formula, symmetry, case, method, remark, result, observed
Ag2Hg, P6/mmm, on the lattice of Ag2Bi, DFT (PBE), -, density of states within about 0.2 eV of the Fermi energy 0.391 states/eV per atom, -
In2PSb, P3m1, on the lattice of In2AsSb, WC, doubtful, density of states within about 0.2 eV of the Fermi energy 0.063 states/eV per atom, -
TaNbN, P4/nmm, -2% biaxial strain in the (110) plane, DFT (PBE), -, density of states within about 0.2 eV of the Fermi energy 0.496 states/eV per atom, -
La2RuCoO6, Fm-3m, -, r2SCAN meta-GGA, -, density of states within about 0.2 eV of the Fermi energy 0.421 states/eV per atom; spin polarisation in the vicinity of the Fermi level -100 %; largest single-site spin moment (m_max) 2.536 μB, -
Pd4GeSi3, Pm, -, DFT-LDA, -, density of states within about 0.2 eV of the Fermi energy 0.276 states/eV per atom, -
CsCl-type rhodium aluminide, -, -, DFT-LDA, -, density of states within about 0.2 eV of the Fermi energy 0.252 states/eV per atom; average band velocity magnitude at E_F 5.363 10⁵ m/s; arithmetic mean of the Voigt and Reuss shear moduli 103.4 GPa; Hill Young's modulus E_H 269.0 GPa; second-order elastic constant C11 331.5 GPa; second-order elastic constant C12 172.5 GPa, -
FePtNi, P3m1, "+3% biaxial strain in the (0001) plane, other dimensions held", DFT-LDA, -, density of states within about 0.2 eV of the Fermi energy 0.945 states/eV per atom; average band velocity magnitude at E_F 3.665 10⁵ m/s; spin polarisation in the vicinity of the Fermi level -59.93 %; largest single-site spin moment (m_max) 2.838 μB; strain energy 39.01 meV per atom; mean biaxial stress (tension positive) 15.57 GPa, -
Zr2Ge2TeO, P4mm, at 5 GPa, TPSS, "doubtful: the average over energy may be far from the value at the Fermi level itself, and can even change the other way", density of states within about 0.2 eV of the Fermi energy 0.163 states/eV per atom, -
Ge2Si5C, Pmm2, +3.6% shear strain between [010] and [001], GFN1-xTB (tight binding), -, density of states within about 0.2 eV of the Fermi energy 0.038 states/eV per atom; strain energy 4.678 meV per atom; shear stress τ 2.098 GPa, -
RuNiSi4, R-3m, -, optB86b-vdW, -, density of states within about 0.2 eV of the Fermi energy 0.349 states/eV per atom, -
Hf3Zr2C4N, Cm, -1% biaxial strain in the (100) plane, LAK, -, density of states within about 0.2 eV of the Fermi energy 0.138 states/eV per atom, -
TaSnS3Se, -, "2D sheet, +2% biaxial strain in its plane", DFT-LDA, -, density of states within about 0.2 eV of the Fermi energy 0.364 states/eV per atom; strain energy 6.819 meV per atom; average in-plane stress (tensile positive) 1.394 N/m, -
L12 FeNi3, -, -, DFT (PBEsol), -, density of states within about 0.2 eV of the Fermi energy 0.758 states/eV per atom; spin polarisation in the vicinity of the Fermi level -58.88 %; largest single-site spin moment (m_max) 2.829 μB, "ordered moment = 2.75 μB (for Fe, neutron diffraction)"
Ag2Cu3Se4, P-43m, +1.6% biaxial strain in the (001) plane, PBEsol+D3(BJ), doubtful, density of states within about 0.2 eV of the Fermi energy 0.729 states/eV per atom, -
γ-CuTi-type TiAg, -, -, DFT (PBEsol), -, density of states within about 0.2 eV of the Fermi energy 0.578 states/eV per atom, -
CuAl2-type Ta2Ni, I4/mcm, -, DFT-LDA, -, density of states within about 0.2 eV of the Fermi energy 1.026 states/eV per atom, -
PtSeTe, P-6m2, -, DFT-LDA, -, density of states within about 0.2 eV of the Fermi energy 0.545 states/eV per atom, -
Sn3Ge2Si, P3m1, -, WC, -, density of states within about 0.2 eV of the Fermi energy 0.150 states/eV per atom, -
ZrTiSi2, Pmn21, +1.5% uniaxial strain along [100], DFT-LDA, -, density of states within about 0.2 eV of the Fermi energy 0.307 states/eV per atom, -
MnAlPb, P4/nmm, -, DFT-LDA, -, density of states within about 0.2 eV of the Fermi energy 0.684 states/eV per atom; spin polarisation in the vicinity of the Fermi level -23.23 %; largest single-site spin moment (m_max) 2.022 μB, -
AuAlI4, R-3m, -, PBE+D3(BJ), -, density of states within about 0.2 eV of the Fermi energy 0.907 states/eV per atom, -
TiTaCo3Al3, Pmm2, -, DFT (PBE), -, density of states within about 0.2 eV of the Fermi energy 0.909 states/eV per atom, -
CsCl-type cobalt monoaluminide, -, -, DFT (PBEsol), -, density of states within about 0.2 eV of the Fermi energy 0.430 states/eV per atom; average band velocity magnitude at E_F 2.835 10⁵ m/s; direction-averaged Drude plasma frequency 3.970 eV; direction-averaged ρλ 17.08 10⁻¹⁶ Ω m², -
Al (aluminium), Fm-3m, at 3 GPa, rSCAN, -, density of states within about 0.2 eV of the Fermi energy 0.346 states/eV per atom; average band velocity magnitude at E_F 15.37 10⁵ m/s, -